DFT results

TASK gives PtSnTaS6 (P3m1, No. 156) a calculated band gap of 0.00 eV. PET-OMat-S (machine-learned potential) gives Ba2Pt3AgSn4 (P-4m2) a lowest optical phonon at the zone centre (negative if imaginary) of -28.83 cm⁻¹. PBEsol predicts that Co5Ir2Pt3 (P3m1, No. 156) ((0001) plane strained biaxially by +0.75%) has a density of states within about 0.2 eV of the Fermi level of 1.202 states/eV per atom, a spin polarisation near the Fermi level of -20.33 %, a largest spin moment on one atom of 1.909 μB and a mean in-plane stress, positive in tension of 3.974 GPa. rVV10 predicts that C4H5N3O5 (P-1, No. 2) (-3.6% (001) biaxial strain, out-of-plane dimension fixed) has a calculated band gap of 2.42 eV. HSE06 predicts that TaGaPb4O8 (Cmmm, No. 65) (at 2 GPa) has a calculated smallest direct gap of 2.658 eV and a hole mass (harmonic mean over directions) of 0.493 m_e. r2SCAN+SOC predicts that GaZnCu2Te4 (C2, No. 5) (remark: doubtful: it includes the strain energy of another functional's geometry) has an energy relative to the I-42m order of -0.446 meV/atom. r2SCAN+rVV10 gives Pb4S3Se (Pmm2) a volume of 26.6 Å³/atom. r2SCAN+D3(BJ) gives C4H6O2S2 (P-1, No. 2) (at 3 GPa) a volume of 9.1 Å³/atom. In experiments on C4H6O2S2 (P-1) at ambient pressure, the volume is 10.92 Å³/atom (153 K, diffraction). AM05 gives Co2RhSc3Ge3 (Amm2, No. 38) (remark: doubtful: it includes the strain energy of another functional's geometry) a formation energy of -0.82 eV/atom. SevenNet-l3i5 (machine-learned potential) gives PtNi4Al5 (P4/m) an elastic constant C44 of 66.85 GPa, a Poisson's ratio (Hill average) of 0.406, a longitudinal speed of sound in a polycrystal of 5.233 km/s, a transverse speed of sound in a polycrystal of 2.082 km/s and an elastic Debye temperature of 301.6 K. PBEsol gives beta-WB ((001) plane strained biaxially by +1.2%) a volume of 10.4 Å³/atom. Experiment gives unstrained WB (I41/amd) a volume of 10.27 Å³/atom (diffraction). SevenNet-l3i5 (machine-learned potential) predicts that Pt5Cu (P-62m) (remark: without LO-TO splitting) has a highest zone-center phonon of 159 cm-1.